{"formula": "fluorite-type vanadium dihydride", "case": "biaxial ε_∥ = -1.5%, (001) plane", "xc": "r²SCAN", "volume [Å³/atom]": 6.0, "expt.": "unstrained VH2 (Fm-3m): volume = 6.49 Å³/atom (diffraction)"}
{"formula": "TaTiC₂", "sg": "P4/mmm", "xc": "LDA", "volume [Å³/atom]": 10.2}
{"formula": "PtRh", "sg": "I41/amd", "xc": "r²SCAN", "volume [Å³/atom]": 14.5}
{"formula": "GaSc₂N₃", "sg": "I4/mmm", "xc": "PBEsol", "volume [Å³/atom]": 10.7}
{"formula": "TiSiC", "sg": "I4̄m2", "xc": "PET-OMAD-S (machine-learned potential)", "volume [Å³/atom]": 11.5}
{"formula": "D022-Ga₃Ti", "sg": "I4/mmm", "case": "biaxial ε_∥ = +0.5%, (001) plane", "xc": "rev-vdW-DF2", "volume [Å³/atom]": 15.7, "expt.": "unstrained Ga3Ti (I4/mmm): volume = 15.75 Å³/atom (diffraction)"}
{"formula": "ZnTe", "sg": "F-43m", "xc": "PBEsol", "volume [Å³/atom]": 27.9, "expt.": "volume = 28.22 Å³/atom (diffraction)"}
{"formula": "HfSiC₂", "sg": "R3m", "case": "biaxial ε_∥ = +1.2%, (0001) plane", "xc": "PBEsol", "volume [Å³/atom]": 13.2}
{"formula": "BaCuSF (barium copper sulfide fluoride)", "sg": "P4/nmm", "xc": "PET-OMAD-S (machine-learned potential)", "volume [Å³/atom]": 18.4}
{"formula": "t-zirconium oxide", "case": "uniaxial strain ∥ [110]: +3%", "xc": "LDA", "volume [Å³/atom]": 11.1, "expt.": "unstrained ZrO2 (P42/nmc): volume = 11.16 Å³/atom (diffraction)"}
{"formula": "Ru2Al3", "sg": "I4/mmm", "xc": "PBEsol", "volume [Å³/atom]": 13.5}
{"formula": "wurtzite ZnS", "sg": "P63mc", "case": "+1% uniaxial strain along [0001]", "xc": "PET-OMat-S (machine-learned potential)", "volume [Å³/atom]": 20.3, "expt.": "unstrained ZnS (P63mc): volume = 19.81 Å³/atom (diffraction)"}
{"formula": "cadmium dolomite (Mg₀.₅Cd₀.₅CO₃)", "xc": "PBEsol", "volume [Å³/atom]": 10.3, "expt.": "volume = 10.30 Å³/atom (diffraction)"}
{"formula": "ordered PbSe₀.₇₅S₀.₂₅", "sg": "Pm3̄m", "xc": "PET-OMAD-S (machine-learned potential)", "volume [Å³/atom]": 27.8}
{"formula": "rutile ruthenium oxide", "case": "pressure: 6 GPa", "xc": "r²SCAN", "volume [Å³/atom]": 10.2, "expt.": "RuO2 (P42/mnm) at ambient pressure: volume = 10.46 Å³/atom (diffraction)"}
{"formula": "AgInSe₂ (AISe)", "sg": "R3̄m", "xc": "r2SCAN+D4", "volume [Å³/atom]": 22.2, "expt.": "AgInSe2 (I-42d): volume = 27.27 Å³/atom (diffraction)"}
{"formula": "L12 scandium trialuminide", "sg": "Pm3̄m", "case": "pressure: 15 GPa", "xc": "PBE", "volume [Å³/atom]": 15.2}
{"formula": "Sn2TeSe", "sg": "P4/mmm", "xc": "PBE", "volume [Å³/atom]": 30.4}
{"formula": "rock-salt caesium hydride", "sg": "Fm3̄m", "xc": "PBEsol", "volume [Å³/atom]": 30.7, "expt.": "volume = 32.40 Å³/atom (diffraction)"}
{"formula": "Al3BAs4", "sg": "P-43m", "xc": "PET-OMAD-S (machine-learned potential)", "volume [Å³/atom]": 20.4}
{"formula": "PtRhIr₂", "sg": "P4mm", "xc": "PBE", "volume [Å³/atom]": 14.7}
{"formula": "NbHfSi", "sg": "P3m1", "xc": "r²SCAN", "volume [Å³/atom]": 19.1}
{"formula": "A-type lanthanum(III) oxide", "case": "uniaxial strain ∥ [112̄0]: -0.5%", "xc": "PET-MAD-S 1.6 (machine-learned potential)", "volume [Å³/atom]": 16.3, "expt.": "unstrained La2O3 (Ia-3): volume = 18.62 Å³/atom (diffraction)"}
{"formula": "BeZnSeTe", "sg": "R3m", "case": "-2% biaxial strain in the (0001) plane", "xc": "PBEsol", "volume [Å³/atom]": 21.5}
{"formula": "AlCu", "sg": "Pm3̄m", "xc": "EAM (force field)", "volume [Å³/atom]": 14.0, "expt.": "AlCu (C2/m): volume = 14.03 Å³/atom (diffraction)"}
{"formula": "Ti2Cd", "sg": "I4/mmm", "xc": "r²SCAN", "volume [Å³/atom]": 18.2, "expt.": "volume = 18.36 Å³/atom (diffraction)"}
{"formula": "Al₂RhRu", "sg": "P4/mmm", "case": "(1,1) superlattice", "xc": "PBEsol", "volume [Å³/atom]": 13.1}
{"formula": "MoTiN", "sg": "I4₁md", "xc": "LDA", "volume [Å³/atom]": 11.6}
{"formula": "CdAs₂O₆ (cadmium metaarsenate)", "sg": "P3̄1m", "xc": "PBEsol", "volume [Å³/atom]": 11.3, "expt.": "volume = 10.91 Å³/atom (293 K, diffraction)"}
{"formula": "YTe (yttrium monotelluride)", "sg": "P6̄m2", "xc": "PBEsol", "volume [Å³/atom]": 28.3, "expt.": "YTe (Fm-3m): volume = 28.57 Å³/atom (diffraction)"}
{"formula": "Ga₂V", "sg": "P6/mmm", "xc": "r²SCAN", "volume [Å³/atom]": 14.3}
{"formula": "RuMoNb₂", "sg": "P4/mmm", "xc": "r²SCAN", "volume [Å³/atom]": 16.2}